Computed values

| compound | space group | system | expt. | theory | V/N [Å^3/atom] |
|---|---|---|---|---|---|
| RbKCaO2 | I4mm | - | - | MACE-MPA-0 (machine-learned potential) | 26 |
| PtPdSi₂ | Pmn2₁, no. 31 | - | - | DFT-PBEsol | 15 |
| Pt3TeSe5 | P3m1 | - | - | r2SCAN+D3(BJ) | 21 |
| NiMnTaTi | F4̄3m, no. 216 | +0.5% biaxial strain parallel to (001) | - | hybrid DFT (HSE06) | 14 |
| Al₄NiCo | P4/mmm, no. 123 | - | - | PET-OMat-S (machine-learned potential) | 15 |
| tetragonal WBaO₄ | - | - | - | PET-OMat-S (machine-learned potential) | 18 |
| GaMn₂Ge | Fm3̄m, no. 225 | - | - | revTPSS | 12 |
| Ga₄CuPt | P4/mmm, no. 123 | - | - | PET-OMat-S (machine-learned potential) | 17 |
| ZnCaGe | P6₃/mmc, no. 194 | - | - | DFT (r2SCAN) | 22 |
| RuLaCa₂Sr | P4/mmm, no. 123 | - | - | DFT (r2SCAN) | 36 |
| Sc3AgIn2 | P4/mmm | - | - | DFT (r2SCAN) | 22 |
| Mo2Si | I4/mmm | - | - | rVV10 | 15 |
| Mg2PbGeBi4 | I-4 | - | - | r2SCAN+D3(BJ) | 36 |
| AlGaB₃N₅ | R3m, no. 160 | at 20 GPa | - | PET-MAD-S 1.6 (machine-learned potential) | 7 |
| Al₂In₄As₃P₃ | P3m1, no. 156 | - | - | DFT-PBEsol | 25 |
| TiZrAs | I4/mmm, no. 139 | at 10 GPa | - | rMS-RPBEl | 17 |
| PtCuPS2 | Cmc21 | - | - | DFT-PBEsol | 16 |
| Al₂SeSBr₂ | P1̄, no. 2 | - | - | r2SCAN+D4 | 27 |
| GaIn₃N₂As₂ | Amm2, no. 38 | - | - | DFT-PBEsol | 20 |
| SnTeH₂ | R3̄m, no. 166 | - | - | optB88-vdW | 17 |
| Mg₄BaO₅ | C2/m, no. 12 | - | - | rigid-ion Morse (force field) | 12 |
| Sn₂AgPd₂ | P3m1, no. 156 | - | - | BLYP | 22 |
| La₂S₂HF | P6̄m2, no. 187 | - | - | SCAN | 19 |
| Li₂KSb | Fm3̄m, no. 225 | - | - | DFT (r2SCAN) | 23 |
| BaSr3Cu4Sb4 | C2/m | - | - | DFT-PBEsol | 26 |
| CdHg4SeTe4 | R3m | - | - | Stillinger-Weber (force field) | 33 |
| Nb₂Ti | Cmmm, no. 65 | - | - | DFT (r2SCAN) | 18 |
| ordered MgCl₀.₅I₁.₅ | Pm, no. 6 | - | - | rVV10 | 32 |
| CdAg₂GeO₄ | I4̄, no. 82 | - | - | DFT-PBEsol | 15 |
| CuTi₃ | Immm, no. 71 | - | CuTi3 (P4/mmm): volume = 15.53 Å³/atom (diffraction) | PET-OMat-S (machine-learned potential) | 16 |
| ordered WGe₀.₅Si₁.₅ | P4/nmm, no. 129 | - | - | r2SCAN+D3(BJ)-ATM+SOC | 14 |
| ordered InP₀.₂₅As₀.₇₅ | P3m1, no. 156 | - | - | GFN1-xTB (tight binding) | 28 |